Computed values

Crystal; Symmetry; observed; Functional; Remark; Volume [Å³/atom]
zinc-blende ZnS; F-43m; volume 19.78 Å³/atom (diffraction); r2SCAN+rVV10; -; 19.4
IrRhCoNi; R3m; -; r2SCAN; doubtful; 12.6
kotulskite (PdTe); P63/mmc; volume 21.17 Å³/atom (diffraction); PET-OMat-S (machine-learned potential); -; 22.0
CoPd5; Cmmm; -; r2SCAN; -; 14.5